Simulation summary

compound  space group  case  functional  result  experiment
Zr3Ge2  P4/mbm  -  r²SCAN  formation energy -0.9 eV/atom  -
Ba3Mo2O7  #139  -  r2SCAN+U  lowest optical vibration at Γ 72 cm⁻¹  -
kochkarite (PbBi4Te7)  P-3m1  -  phonons at Γ and the response to a field (r2SCAN+rVV10)  static permittivity, as AMSET was given it 82.5; polar phonon's effective energy 15 meV  -
Ca9Pb3O2  #164  -  r²SCAN  formation energy -1.4 eV/atom  -
Y2Rh9B6  #191  -  r²SCAN  resistivity at 300 K 12 μΩ cm  -
Ni4Sb3Se5  #146  -  r2SCAN+rVV10  formation energy -0.3 eV/atom  -
AgAlTe2  I-42d  -  HSE06+D3  calculated least direct gap 2.31 eV; calculated band gap with spin-orbit coupling 2.11 eV; density 5.54 g/cm³; energy above competing phases -28 meV/atom  band gap 2.27 eV (300 K, room-temperature measurement quoted from Tell et al.)
Ca6TiO8  #225  (311)-oriented surface  r²SCAN  surface energy 1.4 J/m2  -
Heusler Co2MnGa  #225  -  r²SCAN  density 8.81 g/cm³; energy above competing phases -1 meV/atom; cohesive energy 4.09 eV/atom; states at Fermi level 0.59 per eV per atom  -
NaMnCl4  #13  -  HSE  calculated band gap 2.6 eV  -
SnO2  Fdd2  -  HSE  calculated least direct gap 3.52 eV  SnO2 (P42/mnm): band gap 3.5 eV (n-type electrode)
K4BeP2  #166  -  HSE  lattice thermal conductivity along a at 300 K by the Boltzmann equation in HSE06 1.32 W/(m K); lattice thermal conductivity along b at 300 K by the Boltzmann equation in HSE06 1.32 W/(m K); lattice thermal conductivity along c at 300 K by the Boltzmann equation in HSE06 1.13 W/(m K); free path beyond which half of the heat is carried at 300 K by the Boltzmann equation in HSE06 10.7 nm; mean lattice thermal conductivity with one isotope of each element at 300 K by the Boltzmann equation in HSE06 1.26 W/(m K); share of the heat-carrying phonons' scattering that is by four-phonon collisions at 300 K by the Boltzmann equation in HSE06 13.2 %  -
SbSeI  #62  -  perturbation theory for the Raman spectrum (r2SCAN, on rev-vdW-DF2's modes)  share of the strongest Raman line in the spectrum's area 20 %  -
Sc3Rh5Si2  #127  -  r²SCAN  volume 16 Å³/atom  -
GaAsO4  #20  -  HSE  formation energy -1.6 eV/atom  GaAsO4 (P3121): formation enthalpy -1.739 eV/atom (298 K)
ThRe2Al10  #63  -  r²SCAN  bulk modulus 128 GPa  -